DFT results

ordered Hg0.5Zn0.5Se0.25Te0.75 (No. 160), As(Se), site fraction 1/4 by vdW-DF2 => substitution energy 1.1 eV
TiNbW4N6 (No. 25), S(N) (site 1 of 4), site fraction 1/12 by HSE => substitution energy 2.3 eV
Al8As3PSb4 (C2) by rSCAN => hole mass (harmonic mean over directions) 0.280 m_e
Sc3Au2Zn4 (C2/m) by MACE-MPA-0 (machine-learned potential) => energy of formation -0.5 eV per atom
ordered YSc2.5In0.5N4 (No. 160), V(Sc)^× (site 2 of 5), 48-atom simulation cell by DD-r²SCANH (remark: doubtful: the moment doesn't fit the electron count, so bands are partly filled on this k-mesh) => calculated widest gap near the Fermi level 1.008 eV, calculated gap between filled and empty levels 0.000 eV, net spin moment of the cell 2.5 μB, largest spin moment on one atom 0.461 μB
BaPdP(11-20) surface (No. 194), 8.3 Å thick film by r²SCAN+SOC => surface energy 0.9 J/m²
WZ gallium arsenide, Cl(As), site fraction 1/24 by MACE-MPA-0 (machine-learned potential) => substitution energy 0.1 eV
Pd6SiSb2 (P-62m), (10-10) surface, 6.0 Å film by HSE => work function 4.8 eV
ordered Sn0.25Ge0.75Se0.75Te0.25(11-20) surface (No. 160), 4.0 Å thick film by SevenNet-l3i5 (machine-learned potential) => surface energy 0.2 J/m²
ReGa3(100) surface (No. 136), 16.2 Å thick film by r²SCAN (remark: doubtful: it includes the strain energy of another functional's geometry) => surface energy 1.8 J/m²
CaZn2GaAl, (100) film, film thickness ca. 10 Å, Miller indices {100} in the underlying tetragonal lattice, Cd substitution at the outermost Al positions by HSE => density of states within about 0.2 eV of the Fermi level 0.413 states/eV per atom
CuAl2-type diiron boride, Au(Fe), site fraction 1/16 by r²SCAN+rVV10 (remark: doubtful: it includes the strain energy of another functional's geometry) => substitution energy 2.0 eV
Ba6NiCu(10-10) surface (No. 163), 13.2 Å thick film by HSE => work function 2.3 eV
Zr6Zn5In(001) surface (No. 71), 6.5 Å thick film by GGA-PBEsol => work function 3.8 eV
vanadium(III) chloride (No. 162), sheet, 2L by GGA-PBEsol => density of states within about 0.2 eV of the Fermi level 1.071 states/eV per atom, spin polarisation near the Fermi level 100 %, largest spin moment on one atom 1.826 μB
AuNiBi2 (No. 164) by r²SCAN+rVV10 => calculated band gap 0.0 eV
rock-salt indium monotelluride, Sc(In), site fraction 1/16 by HSE => density of states within about 0.4 eV of the Fermi level 0.372 states/eV per atom
Pb8Te, (001) film, ≈10 Å thick, Pb → Sn substitution at the outermost Pb sites by rev-vdW-DF2 => work function 4.4 eV
Pt2AuAg3 (P-3m1), (0001) surface, 14.1 Å film by HSE (remark: doubtful: it includes the strain energy of another functional's geometry) => surface energy 0.9 J/m²
CaPt4P2 (P42/mnm), neutral Pt vacancy, 28-atom cell, from the pure elements by r²SCAN => defect formation energy 0.5 eV
PtBi2Se(11-20) surface (No. 166), 5.9 Å thick film by r²SCAN => density of states within about 0.2 eV of the Fermi level 0.496 states/eV per atom
CaYAsS (R3m) by HSE => volume 24 Å³ per atom
Sn2Ge3SiN8 (Imm2), Bi substituting for Ge (4-fold site), 1 in 6 by HSE => calculated widest gap near the Fermi level 0.273 eV, calculated gap between filled and empty levels 0.000 eV
4Ha-tantalum diselenide, La(Ta) (site 2 of 3), site fraction 1/16 by HSE06+D3(BJ) (remark: doubtful: the cells may differ in a second way, such as a distortion that only some of them made, so their differences needn't come from the stated change) => density of states within about 0.4 eV of the Fermi level 0.372 states/eV per atom
ScPd2Cu (I4/mmm), (100) surface, 4.0 Å film by HSE => calculated band gap 0.0 eV
zinc metavanadate (No. 38) by MACE-MPA-0 (machine-learned potential) => volume 16 Å³ per atom [expt.: ZnV2O6 (C2): volume 11.07 Å³/atom (diffraction)]
CdGa2Se2Te2 (No. 1), Pb(Ga) (site 1 of 2), 10% Pb doping by r²SCAN+rVV10 => calculated widest gap near the Fermi level 0.844 eV, calculated gap between filled and empty levels 0.282 eV
AuInSb (No. 156), V(In)^×, 27-atom host supercell, chemical potentials taken from the elemental phases by GGA-PBEsol => defect formation energy 0.8 eV
TiMnCu4Ga2 (No. 123) by PET-OMat-S (machine-learned potential) => volume 13 Å³ per atom
Pb2TiSnO6 (No. 146), V(Pb)^× (site 1 of 2), 30-atom simulation cell by revPBE0 => calculated widest gap near the Fermi level 3.728 eV, calculated gap between filled and empty levels 3.728 eV
Sc8Se3S4 (No. 12), Se(i)^×, 30-atom simulation cell by HSE => density of states within about 0.4 eV of the Fermi level 0.388 states/eV per atom
ordered MoAs0.75P0.25 (No. 6), Si(As) (site 1 of 3), site fraction 1/12 by r²SCAN => substitution energy 0.0 eV